Compound; Space group; Case; Functional; Remark; Result; measured
CrRhAs (101̄0); P6̄2m, No. 189; film thickness 5.5 Å; DFT (PBEsol); not the ground state; work function 4.41 eV; -
Y₄Rh₂Au; -; (10-11) film, ~12 Å thick, indexed on the ordered crystal's axes, outermost Y replaced by La; hybrid DFT (HSE06); -; work function 2.51 eV; -
La2GeI2; C2/m; -; rev-vdW-DF2; -; volume 37.2 Å³/atom; La2GeI2 (P-3m1): volume 37.29 Å³/atom (diffraction)
Fe₂GaAl; P4/mmm, No. 123; -; hybrid DFT (HSE06); -; "density of states within about 0.4 eV of the Fermi level 0.259 states/eV per atom; spin polarisation near the Fermi level -22.83 %; largest spin moment on one atom 2.486 μB"; -
lanthanum scandium oxide; P6̄m2, No. 187; -; DFT (r2SCAN); -; hole mass (harmonic mean over directions) 1.549 m_e; -
SnPbTi₂O₆; I4mm, No. 107; -; mBJ; -; "onset of strong absorption (10 per μm) 2.886 eV; reflectance at 589 nm 17.57 %; refractive index at 589 nm 2.443; extinction coefficient at 589 nm 0.000; refractive index at 193 nm 2.816; extinction coefficient at 193 nm 1.374"; -
Nb₅Ru₃ (110); P4/mmm, No. 123; film thickness 6.7 Å; WC; doubtful: it includes the strain energy of another functional's geometry; surface energy 2.52 J/m2; -
thortveitite-type dicalcium diarsenate (110); -; film thickness 5.5 Å; DFT (r2SCAN); doubtful: the cells may differ in a second way, such as a distortion that only some of them made, so their differences needn't come from the stated change; ionization energy 7.04 eV; -